Simulation summary

rutile vanadium(IV) oxide (space group No. 136) by MACE-MPA-0 (machine-learned potential) => volume 10 Å³ per atom; vs expt.: volume 9.77 Å³/atom (diffraction)